First-principles data

1. MnNi5 (Cmmm): r²SCAN elastic modulus c11 274 GPa, elastic modulus c12 158 GPa, elastic modulus c13 158 GPa, elastic modulus c22 273 GPa, elastic modulus c23 157 GPa, elastic modulus c33 278 GPa
2. Pd12Cu3Ga (P4/mmm): r²SCAN mean ε2 over 800–2500 nm (interband only, no Drude term) 43
3. Ni5SnO4(BO3)2 (Pnma): r²SCAN+U number of 3d electrons per nickel atom in filled states 8.2, barycentre of the filled part of the Ni 3d band referenced to the valence band edge E_v -2.75 eV, number of 5s electrons per tin atom in filled states 0.6, barycentre of the filled part of the Sn 5s band referenced to the valence band edge E_v -7.12 eV, number of 5p electrons per tin atom in filled states 0.9, barycentre of the filled part of the Sn 5p band referenced to the valence band edge E_v -5.10 eV
4. Sc5Mg2Ni2Cu (P4/mbm): r²SCAN ⟨V_Bader⟩(Sc) 13.7 Å3, ⟨V_Bader⟩(Mg) 14.8 Å3, ⟨V_Bader⟩(Ni) 32.2 Å3, ⟨V_Bader⟩(Cu) 30.2 Å3
5. Bi2MgS4 (Fd-3m): r²SCAN+rVV10 average volume per atom 25.9 Å³/atom
6. Li7OsO6 (P1): r²SCAN shifted to the HSE06 gap lowest photon energy with direct absorption coefficient α_dir ≥ 1 μm⁻¹ 2.90 eV, calculated absorption onset energy minus bandgap 0.07 eV, lowest photon energy with direct absorption coefficient α_dir ≥ 10 μm⁻¹ 3.11 eV, coefficient of direct absorption for 589 nm light 0.00 per μm, theoretical maximum power conversion efficiency of a 0.5 μm thick solar cell from direct absorption 5.0 %
7. LiFePuO6 (P4_2nm): r²SCAN magnitude of the Fe spin magnetic moment with spin-orbit coupling 2.85 Bohr magnetons, magnitude of the Pu spin magnetic moment with spin-orbit coupling 1.14 Bohr magnetons
8. Li3NdPm2Te6 (C2/m): r²SCAN+rVV10 electron m* (∥ a) 0.36 m_0, electron effective mass along the b axis 0.36 m_0, electron effective mass perpendicular to the ab plane 0.44 m_0
9. SrZn2Bi2 (P-3m1): r²SCAN+rVV10 DOS at E_F with SOC 0.06 per eV per atom
10. Rb2TaPd3S6 (Fmmm): r²SCAN g(E_F) 0.44 per eV per atom
11. PuMoF6 (C2/m): r²SCAN+U magnitude of the Pu spin magnetic moment with spin-orbit coupling 4.35 Bohr magnetons, magnitude of the Mo spin magnetic moment with spin-orbit coupling 1.71 Bohr magnetons, total spin magnetic moment with spin-orbit coupling 7.86 μB per formula unit
12. MgIr6Si4 (P-6m2): r²SCAN small-sphere absorption in water over the 400–700 nm range 14 μm²/μm³, small-sphere absorption in water over the 700–1350 nm range 4.7 μm²/μm³
13. Zr2CoGa8 (P4/mmm): r²SCAN ρλ along the worst axis 26.5 ×10⁻¹⁶ Ω m²
14. RbLiSe (P4/nmm): r²SCAN+rVV10 ⟨q_Bader⟩(Rb) 0.75 e, ⟨q_Bader⟩(Li) 0.88 e, ⟨q_Bader⟩(Se) -1.63 e
15. La2NiAuC (P4/mmm): r²SCAN R(450 nm) 47 %, R(550 nm) 54 %, R(633 nm) 52 %, R(650 nm) 51 %
16. SnSb3Te6 (Cm): r²SCAN+rVV10 calculated fundamental gap including spin–orbit effects 0.00 eV
17. C6H2Br2ClF (P21/c): r²SCAN+rVV10 average volume per atom 15.1 Å³/atom; vs measured: volume 15.79 Å³/atom (173 K, diffraction)
18. Co8Ni3 (C2/m): r²SCAN bulk elastic modulus 220 GPa
19. Fr2RbRuF6 (Fm-3m): r²SCAN on-site magnetic moment m_Ru 0.64 Bohr magnetons
20. Cs3Tl2Br5Cl2 (I4/mmm): r²SCAN+rVV10 ⟨q_Bader⟩(Cs) 0.88 e, ⟨q_Bader⟩(Tl) 0.91 e, ⟨q_Bader⟩(Br) -0.59 e, ⟨q_Bader⟩(Cl) -0.75 e
21. Rh2TiIn (Fm-3m): r²SCAN number of 5p electrons per indium atom in filled states 2.3, indium 5p band centre (filled states only, Fermi level at zero) -3.90 eV
22. SrAuSi2 (P21/m): r²SCAN plasma frequency ω_p 3.51 eV, root-mean-square Fermi velocity 6.43 ×10⁵ m/s, electrical resistivity times electron MFP 28.0 ×10⁻¹⁶ Ω m², smallest intraband plasma frequency 1.55 eV, ħω_p (max) 5.13 eV, ρ × λ (best axis) 13.0 ×10⁻¹⁶ Ω m²
23. AlVTe2O8 (P2_1/c): r²SCAN+rVV10 m*_e (∥ layers) 4.7 m_0, electron density-of-states effective mass 5.0 m_0, effective density of states for electrons at T = 300 K 2.8e+20 cm⁻³, CB1–CB2 separation 0.00 eV, m_h* 7.8 m_0, in-plane hole mass 9.2 m_0
24. pseudowollastonite-type YSiO2N (C2/c): r²SCAN energy spacing of the two uppermost valence bands 0.00 eV